Q: What does PBE0@PBE give for chalcopyrite AgAlSe<sub>2</sub> (I-42d, tetragonal)?
A: The theoretical direct band gap is 2.788 eV.
When it is measured, the band gap is 2.55 eV.

Q: What does vdW-DF-C09 give for TiNi2Sn (Fm-3m)?
A: The volume is 13.9 Å³ per atom.
As measured, it has a volume of 14.11 Å³/atom (diffraction).